Simulation summary

formula & symmetry & lab value & method & remark & heat of formation [eV per atom] \\
\hline
2H-molybdenum(IV) telluride & P6₃/mmc & MoTe2 (P21/m): formation enthalpy -84 kJ/mol (powder, 298.15 K, quoted from O'Hare and Hope) & LDA & - & -0.29 \\
LaY₂Fe₃Si₆ & C2/m & - & PET-OMat-S (machine-learned potential) & - & -0.64 \\
CsAgSnCl₆ & P312 & - & AM05 & doubtful: it includes the strain energy of another functional's geometry & -1.07 \\
half-Heusler MgNiSb & - & - & r2SCAN & - & -0.44 \\
Ag2Ga2SeTe3 & C2 & - & mBEEF & doubtful: it includes the strain energy of another functional's geometry & -0.39 \\
ordered Sn₀.₁₂₅Ge₀.₂₅Si₀.₆₂₅ & P3m1 & - & LDA & - & 0.08 \\
Lu₃Bi₂SbO₆ & C2/m & - & SevenNet-0 (machine-learned potential) & - & -2.42 \\
sodium zinc arsenate & I4̄ & - & WC & - & -1.45 \\
Ga₄AlN₃As₂ & Imm2 & - & vdW-DF3-opt2 & doubtful: it includes the strain energy of another functional's geometry & -0.45 \\
AgBiSTe & R3m & - & HSE06 & - & -0.21 \\
In₅Sn & Cmmm & - & r2SCAN & - & 0.04 \\
Hf₄CuGeN₂ & P6̄m2 & - & HSE06 & doubtful: it includes the strain energy of another functional's geometry & -1.00 \\